Calculated properties

[MACE-MPA-0+D3(BJ) (machine-learned potential)] Cd3HgCl5Br3 [Cm]: volume = 27.1 Å³/atom
[DFT-PBEsol] LaB2O4Br [P-1]: volume = 13.8 Å³/atom
[DFT-PBE] Fe7Pd [Im-3m]: volume = 12.3 Å³/atom
[BLYP] SnGeSi2O8 [P1]: volume = 16.1 Å³/atom
[DFT-PBEsol] CaF2-type platinum dialuminide: volume = 17.0 Å³/atom; vs expt.: volume = 17.20 Å³/atom (diffraction)
[PET-OMat-S (machine-learned potential)] TbAl4 [Imma]: volume = 19.2 Å³/atom
[revPBE] diamond cubic elemental silicon [Fd-3m]: volume = 20.6 Å³/atom; vs expt.: volume = 20.02 Å³/atom (298 K, diffraction)
[LDA+U] indium gallium zinc oxide (InGaZnO4) [R3m]: volume = 11.3 Å³/atom
[DFT (LDA)] ScZnAlO4 [R3m]: volume = 10.5 Å³/atom
[PET-OMat-S (machine-learned potential)] InAlGa2As4 [P-42m]: volume = 25.1 Å³/atom
[optB88-vdW] antimony tritelluride (Sb2Te3) [R-3m]: volume = 34.4 Å³/atom; vs expt.: volume = 31.97 Å³/atom (302 K, diffraction)
[DFT (LDA)] CoNi2 [P-3m1]: volume = 10.1 Å³/atom